Computed values

Formula, Symmetry, System, Method, Remark, Result, observed
Ag2ThNa2Se4, "C2/m, #12", "(001) face, t_film = 6.9 Å", r2SCAN, -, surface formation energy 0.22 J/m^2, -
InIr, "C2/m, #12", "(100) face, t_film = 12.0 Å", PBEsol, -, average DOS within approximately ±0.2 eV of the Fermi level 0.632 states/eV per atom, -
Al6Ga2Sr, "P4/mmm, #123", -, WC, -, average DOS within approximately ±0.4 eV of the Fermi level 0.418 states/eV per atom, -
Al4Mo, "I4/m, #87", "(001) face, t_film = 10.5 Å", r²SCAN+SOC, -, average DOS within approximately ±0.2 eV of the Fermi level 0.446 states/eV per atom, -
CaLa6Te8, I4/mmm, "neutral La vacancy, 30-atom cell", r2SCAN, doubtful, average DOS within approximately ±0.4 eV of the Fermi level 0.329 states/eV per atom, -
Rh3Nb, "Pm-3m, #221", -, PBEsol+SOC, -, average DOS within approximately ±0.4 eV of the Fermi level 0.633 states/eV per atom, -
GaAu2BaGe, "Cmme, #67", "In atom occupying a Ga lattice site, sublattice concentration 1/6", PBEsol, -, average DOS within approximately ±0.4 eV of the Fermi level 0.495 states/eV per atom, -
titanium monoselenide (TiSe), "P-6m2, #187", "(11-20) face, t_film = 10.1 Å", r2SCAN, -, calculated Eg 0.00 eV, -
In2Zn2Mg2Sr, "R-3m, #166", "(11-20) face, t_film = 6.9 Å", r2SCAN, -, surface formation energy 0.73 J/m^2, -
AgSrP, "P63/mmc, #194", "(11-20) face, t_film = 4.4 Å", PBEsol, -, ionization energy 3.58 eV, -
nickel aluminate (NiAl2O4), "I41/amd, #141", "Sc atom occupying a Ni lattice site, sublattice concentration 1/4", PBEsol, -, average DOS within approximately ±0.4 eV of the Fermi level 0.311 states/eV per atom; spin polarization near the Fermi level -99.71 %; total spin moment ms of the cell 5 Bohr magnetons; maximum spin magnetic moment on a single atom 1.398 Bohr magnetons, -
GaSiGe2C3N, "Pm, #6", -, TASK, -, electron effective mass m* 0.34 m0, -
AlCdAgTe3, "Cm, #8", -, PBEsol, -, volume 31.3 Å³/atom, -
Zr6HfN7, "I4/mmm, #139", -, PBEsol, -, average DOS within approximately ±0.4 eV of the Fermi level 0.315 states/eV per atom, -
barium calcium tungstate (Ba2CaWO6), "C2/m, #12", "(010) face, t_film = 11.8 Å", HSE06, -, calculated minimum direct band gap 3.958 eV, "bulk Ba2CaWO6 (I4/m): optical gap 3.6 eV (at room temperature, from the onset of optical absorption)"
GaY2Te, "Cmcm, #63", "(001) face, t_film = 8.2 Å", LDA, -, WF 3.51 eV, -